Simulation summary

* Fe3CoPtNi (space group P4mm): SevenNet-l3i5 (machine-learned potential) atomic volume 11.9 Å3/atom
* monoclinic selenium (space group P2_1/c, #14): rev-vdW-DF2 computed Eg 0.98 eV; vs expt.: band gap = 1.74 eV (β)
* manganese aluminum (MnAl) (space group Pm-3m, #221): PBE atomic volume 12.9 Å3/atom
* CuRh2Se4 (space group Fd-3m, #227), at 20 GPa: r²SCAN atomic volume 17.0 Å3/atom
* MgCdW2O8 (space group P2, #3), +1.2% uniaxial strain along [001]: HSE06@PBE computed minimum direct energy gap 4.931 eV
* SrPbHfTiO6 (space group I-4, #82), -1% biaxial strain in the (100) plane: PBE (remark: doubtful) directional harmonic mean hole mass ⟨1/mh*⟩⁻¹ 1.717 m_e
* TiW (space group Cmmm, #65), +2.4% uniaxial strain along [001]: EAM (force field) atomic volume 17.0 Å3/atom
* 2H-tungsten diselenide, +3% shear strain between [1-100] and [0001]: GW (G0W0@PBE) computed minimum direct energy gap 2.026 eV; vs expt.: unstrained WSe2 (P63/mmc): smallest direct gap = 1.69 eV (0 K, reflectance of the A exciton)
* Sb4S3SeTe2, free-standing 2D crystal: PET-OMat-S (machine-learned potential) lowest zone-centre optic mode frequency (negative when imaginary) 17.82 cm^-1
* Ti4IrPd3 (space group P4/mmm, #123): MACE-MPA-0 (machine-learned potential) formation enthalpy -0.59 eV/atom
* cubic hafnium oxide: r²SCAN (remark: doubtful) average nearest-neighbor distance 2.180 Å, lattice parameter a 5.034 Å, ⟨dNN⟩ (Hf site, 8-fold coordination) 2.180 Å; vs expt.: a = 5.125 Å (cubic)
* CdZnS2 (space group P-4m2): PBEsol (remark: without LO-TO splitting) highest optical phonon frequency at Γ 305 cm^-1